First-principles data

Formula & Symmetry & Case & Method & Mean atomic volume [Å^3/atom] & measured \\
\hline
Zr$_2$N$_2$O & I4/mmm & +1% (100) biaxial strain & PET-OMat-S (machine-learned potential) & 18.0 & - \\
cubic perovskite KUO$_3$ & - & - & SevenNet-l3i5 (machine-learned potential) & 16.2 & - \\
HfTiGe2O8 & Imm2 & +1.5% biaxial strain in the (001) plane & PBEsol & 10.7 & - \\
La2AlLuO6 & Pm & +2% uniaxial strain along [001] & PBEsol & 16.4 & - \\
GeSi$_4$C$_4$Sn & I$\bar{4}$ & - & r2SCAN & 13.1 & - \\
C$_{32}$H$_{16}$O$_6$ & P2$_1$/c & pressurized to 2 GPa & PET-OMAD-S+D3(BJ) (machine-learned potential) & 8.8 & C32H16O6 (P21/c) at ambient pressure: volume 10.56 Å³/atom (diffraction) \\
CdI$_2$ & R$\bar{3}$m & - & optB88-vdW & 37.6 & CdI2 (P3m1): volume 35.48 Å³/atom (diffraction) \\
Cs$_4$AuH$_3$ & Pmm2 & - & r2SCAN & 37.4 & - \\
C$_6$H$_{11}$NO$_2$ & Pna2$_1$ & pressurized to 4 GPa & MACE-MPA-0+D3(BJ) (machine-learned potential) & 7.4 & - \\
InCuSc2O4 & P-6m2 & - & LDA & 13.0 & - \\
Ag$_2$HfSO$_6$ & Fm$\bar{3}$m & pressurized to 10 GPa & HSE06 & 9.9 & - \\
Gd$_3$NbO$_7$ & C222$_1$ & - & SevenNet-0+D3(BJ) (machine-learned potential) & 13.9 & - \\
VTi$_2$Si$_2$C$_5$ & P3m1 & - & PBEsol & 11.5 & - \\
MgPd4Zn2Ga & Cmmm & - & PBEsol & 14.2 & - \\
TaAuGa2 & P4/mmm & - & PBEsol & 16.1 & - \\
ZrGeSi$_4$N$_8$ & I$\bar{4}$ & - & HSE06 & 10.7 & - \\
Ca$_4$Co$_3$Ir$_3$Pb$_2$ & R$\bar{3}$m & +3% (0001) biaxial strain & r2SCAN & 20.5 & - \\
Mo3W3Si2 & R32 & +2% biaxial strain in the (0001) plane & SevenNet-l3i5 (machine-learned potential) & 15.5 & - \\
Ga$_2$AlN$_3$ & P3m1 & -1% (0001) biaxial strain & PET-OMat-S (machine-learned potential) & 11.2 & - \\
C$_3$H$_5$Br$_5$NNb & Pna2$_1$ & - & r²SCAN+rVV10 & 19.2 & - \\
CrRh$_4$CuAl$_2$ & P4/mmm & - & PBEsol & 13.0 & - \\
theta-TaN & P-6m2 & -3.6% biaxial strain in the (10-10) plane & r2SCAN & 10.2 & unstrained TaN (P-6m2): volume 10.78 Å³/atom (diffraction) \\
YLuH2O2S2 & Pm & - & PET-OMAD-S (machine-learned potential) & 14.7 & - \\
ZrSn$_3$S$_5$Te$_3$ & P3m1 & pressurized to 1.5 GPa & rev-vdW-DF2 & 25.0 & - \\